Simulation summary

Q: What does DFT (PBE) give for rhombohedral ordered Sc0.5In0.5N (R-3m)?
A: The mean clamped-ion dielectric constant is 8.950 and the wavenumber of the lowest-lying optical phonon at the Brillouin zone centre (negative if imaginary) is 120.8 cm⁻¹.

Task: estimate the r²SCAN+rVV10 result for trigonal B1 Ga1 N1 P1 (P3m1) (at a pressure of 2 GPa).
Answer: dilatation ΔV/V -3.944 %

Q: What does DFT (PBEsol) give for La2MnSnO6 (C2/m) (-1% uniaxial strain along [100])?
A: The magnetization M is 0.50 Bohr magnetons per atom.

Q: What does SevenNet-0 (machine-learned potential) give for damiaoite (PtIn2) (at a pressure of 3 GPa) (remark: without LO-TO splitting)?
A: The highest optical phonon frequency at Γ is 119 cm⁻¹.

Q: What does DFT (PBEsol) give for monoclinic S4 Sn1 Ti1 (Pc) (ε_biax = +1.2% in the (001) plane)?
A: The computed band gap E_g is 0.00 eV.

Q: What does GFN1-xTB (tight binding) give for WSe3 (P4/ncc) (remark: doubtful: it relaxed to a cell whose proportions differ from the given one's by over 8%)?
A: The computed band gap E_g is 0.44 eV.

Q: What does DFT (PBE) give for orthorhombic Al1 Ga1 In1 P3 (Imm2)?
A: The volume is 22.7 Å³ per atom.

Q: What does PET-OMat-S (machine-learned potential) give for cubic Co1 Ge1 Mn1 Ni1 (F-43m) (remark: without LO-TO splitting)?
A: The highest optical phonon frequency at Γ is 249 cm⁻¹.

Task: estimate the DFT (PBE) result for AuCuMn2Sb2 (Cm).
Answer: density of states N(E) averaged over approximately E_F ± 0.4 eV 0.352 states/eV per atom and max. atomic spin moment m_s 4.061 μ_B

Q: What does r²SCAN+rVV10 give for trigonal Mo1 Se3 Te1 Zr1 (P3m1) (ε_biax = -0.8% in the (0001) plane)?
A: The unit-cell edge length a is 3.494 angstrom, the c lattice constant is 13.53 angstrom, the D_calc is 6.404 g cm⁻³, the mean nearest-neighbor separation is 2.648 angstrom, the minimum distance from Te to its nearest neighbors is 2.912 angstrom and the longest Te bond length in the first coordination shell is 2.912 angstrom.

Q: What does DFT (PBE) give for orthorhombic Ca1 Cd1 Zn1 (Ima2) ((001) in-plane biaxial strain of +3%, no out-of-plane cell relaxation) (remark: doubtful)?
A: The ΔE vs. the undeformed cell is 11.51 meV atom⁻¹.

Q: What does DFT (PBEsol) give for monoclinic Hf1 N4 Ti1 V2 (P2/m) ((001) in-plane biaxial strain of +3%, no out-of-plane cell relaxation)?
A: The density of states N(E) averaged over approximately E_F ± 0.2 eV is 0.574 states/eV per atom, the ΔE vs. the undeformed cell is 34.62 meV atom⁻¹ and the average in-plane normal stress (+ tensile, − compressive) is 18.60 GPa.

Q: What does PET-MAD-S 1.6 (machine-learned potential) give for rhombohedral Li1 S3 Sb1 (R3c)?
A: The formation energy is -0.45 eV atom⁻¹.

Q: What does DFT-LDA give for WMo3S8 (P-6m2) (+2% biaxial strain in the (0001) plane)?
A: The computed band gap E_g is 0.59 eV.

Task: estimate the SevenNet-0 (machine-learned potential) result for orthorhombic ordered In0.25Ga0.75Sb (Amm2).
Answer: arithmetic mean of the Voigt and Reuss shear moduli 14.25 GPa, Hill-averaged Young's modulus 38.09 GPa, Poisson's ratio (Hill) 0.337, empirically estimated Vickers hardness 2.152 GPa, longitudinal wave velocity of the polycrystalline aggregate 3.297 km/s and v_t (polycrystal) 1.637 km/s

Task: estimate the DFT-LDA result for orthorhombic ordered Zr0.5Ti0.5Si (Pmm2) (at a pressure of 15 GPa).
Answer: computed band gap E_g 0.00 eV

Q: What does HSE06@PBE give for In2SnSiO7 (Cm)?
A: The computed smallest direct gap is 3.768 eV.

Task: estimate the DFT (PBEsol) result for rhombohedral Bi1 Ca1 La2 O6 (R-3).
Answer: D_calc 6.372 g cm⁻³, mean nearest-neighbor separation 2.280 angstrom, unit-cell edge length a 6.029 angstrom, c lattice constant 15.47 angstrom and mean distance between the calcium site and the 6 closest atoms 2.313 angstrom

Task: estimate the rSCAN result for Sr2SnTiO6 (Fm-3m).
Answer: volume 12.6 Å³ per atom

Q: What does SevenNet-0 (machine-learned potential) give for K2Li8TaNbO10 (P1) (+0.8% biaxial strain in the (010) plane)?
A: The volume is 11.5 Å³ per atom.

Q: What does DFT (PBEsol) give for rhombohedral Hg3 Pb1 S4 (R3m) (remark: doubtful: the gap is so narrow that the bands may be inverted)?
A: The harmonic average of the effective mass of holes over crystal directions is 0.263 m₀.

Task: estimate the DFT (PBE) result for orthorhombic O9 Pb3 Ti1 Zr2 (Amm2) (ε_biax = -1.5% in the (001) plane).
Answer: ΔE vs. the undeformed cell 5.513 meV atom⁻¹ and average in-plane normal stress (+ tensile, − compressive) -4.034 GPa

Q: What does DFT (PBE) give for hexagonal-diamond Ge (P63/mmc) (+1.5% shear strain between [1-100] and [0001])?
A: The wavenumber of the lowest-lying optical phonon at the Brillouin zone centre (negative if imaginary) is 52.05 cm⁻¹.

Q: What does r2SCAN meta-GGA give for rhombohedral C5 Ta2 Ti2 V1 (R-3m) (ε_biax = -1.5% in the (0001) plane)?
A: The unit-cell edge length a is 3.036 angstrom, the c lattice constant is 37.89 angstrom, the D_calc is 9.363 g cm⁻³, the mean nearest-neighbor separation is 2.153 angstrom, the minimum distance from C to its nearest neighbors is 2.108 angstrom and the longest C bond length in the first coordination shell is 2.194 angstrom.

Q: What does DFT (PBE) give for orthorhombic ordered AlP0.25As0.75 (Pmm2)?
A: The v_t (polycrystal) is 3.544 km/s and the elastic-constant Debye temperature T_D is 412.9 K.

Q: What does vdW-DF2 give for monoclinic ordered In0.5Ga1.5O3 (Cm) (remark: doubtful)?
A: The harmonic average of the effective mass of holes over crystal directions is 3.810 m₀.

Q: What does DFT (PBE) give for hexagonal Lu3 N1 Te3 (P-62m)?
A: The volume is 27.3 Å³ per atom.

Q: What does rigid-ion Morse (force field) give for monoclinic Mg5 O6 Zn1 (C2/m) (ε_biax = -1% in the (001) plane)?
A: The volume is 9.3 Å³ per atom.

Task: estimate the MACE-MPA-0 (machine-learned potential) result for A-type yttrium oxide.
Answer: wavenumber of the lowest-lying optical phonon at the Brillouin zone centre (negative if imaginary) 132.0 cm⁻¹

Q: What does DFT (PBEsol) give for MnP-type NiSi (Pnma) (-2.4% biaxial strain in the (010) plane)?
A: The unit-cell edge length a is 4.994 angstrom, the lattice parameter b is 3.456 angstrom, the c lattice constant is 5.374 angstrom, the D_calc is 6.214 g cm⁻³, the mean nearest-neighbor separation is 2.257 angstrom and the minimum distance from Ni to its nearest neighbors is 2.257 angstrom.
Measurements on NiSi (Pnma) find a = 5.15, b = 3.35, c = 5.6 Å (powder, X-ray diffraction, on the paper's own axes). Measurements on unstrained NiSi (B31 (MnP type), Pnma) find a density of 5.86 g/cm³.

Q: What does DFT (PBEsol) give for trigonal ordered Ga0.5Al0.5P (P3m1) ([1-100] axis strained uniaxially by -1%)?
A: The average strain perpendicular to the loading direction is 0.243 %.

Task: estimate the DFT (PBE) result for orthorhombic Al3 N2 P1 (Cmc21) ([001] axis strained uniaxially by -1.5%).
Answer: unit-cell edge length a 10.23 angstrom, lattice parameter b 5.815 angstrom, c lattice constant 5.292 angstrom, D_calc 2.951 g cm⁻³, mean nearest-neighbor separation 1.990 angstrom and minimum distance from N to its nearest neighbors 1.912 angstrom